DFT results

[DFT-PBEsol] YCuS2 (#156): E_form = -1.4 eV atom⁻¹
[DFT-PBEsol] MgNi2Al (P4/mmm): elastic stiffness coefficient c13 = 109.7 GPa, elastic stiffness coefficient c33 = 137.5 GPa, elastic stiffness coefficient c44 = 99.23 GPa, VRH Poisson's ratio = 0.308, polycrystalline longitudinal sound velocity = 5.928 km s⁻¹, S-wave velocity of the polycrystalline material = 3.119 km s⁻¹
[PET-OMAD-S (machine-learned potential)] LaGa3 (#59): lowest zone-centre optic mode frequency (negative when imaginary) = 75.42 cm-1
[PET-OMAD-S (machine-learned potential)] HfIrCu2 (#123): bulk modulus B0 = 181 GPa
[DFT-r2SCAN] RbKCa2P2 (#99), in the RbKCa2As2 lattice: average nearest-neighbor distance = 3.102 Å, P-site bond length averaged over the 4 nearest neighbours = 2.922 Å
[DFT-HSE06] Mg6AgZn (I4/mmm) (remark: doubtful: it includes the strain energy of another functional's geometry): E_form = -0.1 eV atom⁻¹
[WC] Zn5SnSi (P4/mmm): calculated electronic band gap = 0.0 eV
[DFT-HSE06] ordered Lu2Te1.5S1.5 (#6): E_form = -1.8 eV atom⁻¹
[PET-MAD-S 1.6 (machine-learned potential)] RbTlPb2Cl6 (#146), in the KTlPb2Cl6 lattice (remark: without LO-TO splitting): top zone-centre optical mode = 253 cm-1
[DFT-r2SCAN] InAl3Sb2As2 (Cm) (remark: without LO-TO splitting): top zone-centre optical mode = 354 cm-1
[LDA (VWN)] Mg2ZrN2 (#164), -2% uniaxial strain parallel to [0001]: N(E) within ~0.2 eV of EF = 0.245 states/eV per atom
[DFT-r2SCAN] GaBiTeSe (#8): E_form = -0.3 eV atom⁻¹
[DFT-r2SCAN] NbVN (P31m): mean atomic volume = 12 Å^3/atom
[DFT-r2SCAN] BaPtCd3 (#107), in the BaPtIn3 lattice: lowest zone-centre optic mode frequency (negative when imaginary) = 36.42 cm-1
[DFT-r2SCAN] RuSi (P4/nmm): mean atomic volume = 13 Å^3/atom
[PET-OMat-S (machine-learned potential)] Y2Co2RhGe (#12): mean atomic volume = 17 Å^3/atom
[DFT-r2SCAN] ScTiIrGa (#99): basal-plane ρλ = 17.42 10⁻¹⁶ Ω m², ρλ along the c-axis = 8.062 10⁻¹⁶ Ω m²
[DFT-HSE06] TiAlSi (#63), in the TiGaSi lattice: calculated electronic band gap = 0.0 eV
[PET-OMat-S (machine-learned potential)] Hg2Mg4SeTe5 (P3m1), +1.6% uniaxial strain along [11-20] (remark: without LO-TO splitting): top zone-centre optical mode = 283 cm-1
[mBEEF] Sn3Si4C3 (R3m): N(E) within ~0.2 eV of EF = 0.145 states/eV per atom
[DFT-PBEsol] Hg3WN4 (#121): N(E) within ~0.2 eV of EF = 0.144 states/eV per atom
[PET-OMAD-S+D3(BJ) (machine-learned potential)] Ag2CdSiTe4 (#121) (remark: without LO-TO splitting): top zone-centre optical mode = 356 cm-1
[DFT (LDA)] Ti2MnTl (#123): N(E) within ~0.4 eV of EF = 0.706 states/eV per atom
[HISS] Pd2Cu3In (#189), in the Au2Cu3In lattice: calculated electronic band gap = 0.0 eV
[PET-OMAD-S (machine-learned potential)] SrMgRh2N2 (#123): bulk modulus B0 = 112 GPa
[DFT-r2SCAN] zinc-blende InSb: mean phonon thermal conductivity κph at a temperature of 300 K = 16.18 W/mK, average κL at 300 K (isotopically pure) = 16.29 W/mK; vs experimental value: thermal conductivity = 0.17 W/(cm K) (273 K)
[SCAN+rVV10] RbAgInF6 (#5): mean atomic volume = 19 Å^3/atom
[DFT-PBEsol] Bi2Se3 (#11) (remark: without LO-TO splitting): top zone-centre optical mode = 174 cm-1; vs experimental value: Bi2Se3 (R-3m): highest zone-centre phonon = 177.7 cm⁻¹ (4 K, Raman scattering)
[DFT-r2SCAN] CsOsF6 (#148) (remark: without LO-TO splitting): top zone-centre optical mode = 675 cm-1
[DFT-HSE06] Ga3InAs2Sb2 (Pmm2): calculated electronic band gap = 0.4 eV
[DFT-r2SCAN] K2SnCl6 (#164) (remark: doubtful): hole eff. mass (directional harmonic avg.) = 1.652 m₀
[HSEsol] TbRu2B2 (#139), ε = -1.5% along [110], all other strain components zero: net spin moment = 1.2 μ_B/atom